We ran optB88-vdW on monoclinic TiSb3P [Pm] and found that its theoretical bandgap is 0.00 eV.
We ran HSE06+D3(BJ) on Sb2S3 [P21/m] and found that its theoretical bandgap is 1.47 eV. Experiment gives Sb2S3 (orthorhombic stibnite, Pnma) a band gap of 1.7 eV (single crystal, optical absorption).